Simulation summary

- rhombohedral CrCl3: r2SCAN+U cell volume per atom 23.6 Å³ per atom [measured: CrCl3 (P3212): volume = 22.60 Å³/atom (diffraction)]
- As2Te3 (Pmn21): rev-vdW-DF2 cell volume per atom 33.7 Å³ per atom [measured: As2Te3 (C2/m): volume = 28.35 Å³/atom (300 K, diffraction)]